Compound & Symmetry & System & expt. & Functional & Remark & Result \\
\hline
GaInAs$_{2}$ & P3m1 & fixed InGaSb$_{2}$ cell & - & PET-MAD-S 1.6 (machine-learned potential) & - & lowest optical phonon frequency at Γ (imaginary shown as negative) 60.68 cm⁻¹ \\
ReW & Cmmm & under biaxial strain of +2% in the (100) plane & - & EAM (force field) & - & lowest optical phonon frequency at Γ (imaginary shown as negative) 87.48 cm⁻¹ \\
Ni$_{3}$RuSi$_{8}$ & Cmmm & - & - & PET-OMat-S (machine-learned potential) & - & lowest optical phonon frequency at Γ (imaginary shown as negative) 84.41 cm⁻¹ \\
V$_{3}$ZrSi$_{8}$ & Cm & - & - & SevenNet-l3i5 (machine-learned potential) & - & lowest optical phonon frequency at Γ (imaginary shown as negative) -39.05 cm⁻¹ \\
Al$_{5}$P$_{4}$Sb & I-4 & - & - & revPBE+D3 & - & lowest optical phonon frequency at Γ (imaginary shown as negative) 119.5 cm⁻¹ \\
NbTiSi$_{2}$ & Pmmm & uniaxial strain ∥ [010]: +3%, transverse dimensions constant & - & DFT-LDA & - & lowest optical phonon frequency at Γ (imaginary shown as negative) -75.90 cm⁻¹ \\
LiGaO$_{2}$ (lithium gallate) & P4$_{1}$2$_{1}$2 & fixed LiInO$_{2}$ cell & unstrained LiGaO2 (Pna21): electronic permittivity 3.017 (along c, ellipsometry), refractive index 1.7654 (at 589 nm, greatest principal value) & GGA-PBEsol & - & lowest optical phonon frequency at Γ (imaginary shown as negative) 102.2 cm⁻¹; direction-averaged optical dielectric constant 3.243; directionally averaged long-wavelength refractive index 1.801; optical anisotropy Δn (n$_{e}$ − n$_{o}$) -0.051 \\
CrTiC$_{2}$ & R-3m & - & - & SevenNet-l3i5 (machine-learned potential) & - & lowest optical phonon frequency at Γ (imaginary shown as negative) 135.9 cm⁻¹ \\
Ge$_{3}$Si$_{5}$ & Cmm2 & - & - & optB88-vdW & - & lowest optical phonon frequency at Γ (imaginary shown as negative) 95.00 cm⁻¹ \\
AlScN$_{2}$ & R-3m & - & - & r²SCAN & - & lowest optical phonon frequency at Γ (imaginary shown as negative) 220.3 cm⁻¹; direction-averaged optical dielectric constant 7.135; directionally averaged long-wavelength refractive index 2.671; optical anisotropy Δn (n$_{e}$ − n$_{o}$) -0.027 \\
Ni$_{3}$CoSi$_{2}$ & P-3m1 & - & - & PET-OMat-S (machine-learned potential) & - & lowest optical phonon frequency at Γ (imaginary shown as negative) 137.9 cm⁻¹ \\
SnO$_{2}$ (tin dioxide) & P4$_{2}$/nmc & - & - & vdW-DF-cx & - & lowest optical phonon frequency at Γ (imaginary shown as negative) 74.96 cm⁻¹ \\
TiSiTe & - & two-dimensional (2D) nanosheet, fixed ZrSiTe cell & - & PET-MAD-S 1.6 (machine-learned potential) & - & lowest optical phonon frequency at Γ (imaginary shown as negative) 63.91 cm⁻¹ \\
SnNiAuBi & P3m1 & - & - & PET-OMat-S (machine-learned potential) & - & lowest optical phonon frequency at Γ (imaginary shown as negative) 75.33 cm⁻¹ \\
2H-tungsten diselenide & - & P = 6 GPa & - & DFT-LDA & - & lowest optical phonon frequency at Γ (imaginary shown as negative) 42.65 cm⁻¹ \\
TaLi$_{2}$SbO$_{6}$ & R3 & - & - & GGA-PBEsol & - & lowest optical phonon frequency at Γ (imaginary shown as negative) 178.1 cm⁻¹ \\
HgCd$_{2}$S$_{2}$Se & P3m1 & under biaxial strain of +0.8% in the (0001) plane & - & PBE+D3(BJ) & - & lowest optical phonon frequency at Γ (imaginary shown as negative) 20.17 cm⁻¹ \\
1T-platinum diselenide & P-3m1 & +1% [0001] uniaxial strain & - & rev-vdW-DF2 & - & lowest optical phonon frequency at Γ (imaginary shown as negative) 163.4 cm⁻¹ \\
BaS (barium sulfide) & P6$_{3}$/mmc & +2.4% [1-100] uniaxial strain & - & GGA-PBE & - & lowest optical phonon frequency at Γ (imaginary shown as negative) 44.25 cm⁻¹ \\
AgAlO2 & Pna21 & -2.4% biaxial strain in the (010) plane & - & GGA-PBEsol & - & lowest optical phonon frequency at Γ (imaginary shown as negative) 46.88 cm⁻¹ \\
Pb$_{2}$CGe & Cm & - & - & PET-MAD-S 1.6 (machine-learned potential) & - & lowest optical phonon frequency at Γ (imaginary shown as negative) 34.34 cm⁻¹ \\
Bi$_{2}$OsFeI$_{2}$ & P2/m & - & - & SevenNet-0 (machine-learned potential) & - & lowest optical phonon frequency at Γ (imaginary shown as negative) 54.65 cm⁻¹ \\
SnHf$_{2}$SiO$_{8}$ & I-4m2 & +4.5% (100) biaxial strain, out-of-plane dimension fixed & - & GGA-PBEsol & - & lowest optical phonon frequency at Γ (imaginary shown as negative) -43.18 cm⁻¹; direction-averaged optical dielectric constant 4.488; directionally averaged long-wavelength refractive index 2.119 \\
BiSnSbS$_{4}$ & I-4m2 & - & - & PET-OMAD-S+D3(BJ) (machine-learned potential) & - & lowest optical phonon frequency at Γ (imaginary shown as negative) -143.9 cm⁻¹ \\
AgAl & R-3m & - & - & EAM (force field) & doubtful: it relaxed to a cell whose proportions differ from the given one's by over 8% & lowest optical phonon frequency at Γ (imaginary shown as negative) 104.5 cm⁻¹ \\
ZrV$_{2}$Si$_{2}$ & I4/mmm & - & - & GGA-PBEsol & - & lowest optical phonon frequency at Γ (imaginary shown as negative) 172.8 cm⁻¹ \\
GaInTe$_{2}$ & R3m & - & - & PBE+D3(BJ) & - & lowest optical phonon frequency at Γ (imaginary shown as negative) 38.64 cm⁻¹ \\
Sn3Si5 & Amm2 & - & - & DFT-LDA & - & lowest optical phonon frequency at Γ (imaginary shown as negative) 27.96 cm⁻¹ \\
zinc-blende GeC & F-43m & +3.6% uniaxial strain along [111] & - & r²SCAN & - & lowest optical phonon frequency at Γ (imaginary shown as negative) 619.6 cm⁻¹; direction-averaged optical dielectric constant 7.796; directionally averaged long-wavelength refractive index 2.792; optical anisotropy Δn (n$_{e}$ − n$_{o}$) 0.121 \\
Rh$_{2}$LiAs & Fm-3m & P = 6 GPa & - & GGA-PBEsol & - & lowest optical phonon frequency at Γ (imaginary shown as negative) 189.2 cm⁻¹ \\
HfTiO$_{4}$ (hafnium titanate) & P-4m2 & - & - & PBE+U & - & lowest optical phonon frequency at Γ (imaginary shown as negative) -128.1 cm⁻¹ \\
Sn$_{2}$GeSe$_{6}$ & - & two-dimensional (2D) nanosheet & - & DFT-LDA & - & lowest optical phonon frequency at Γ (imaginary shown as negative) 51.70 cm⁻¹ \\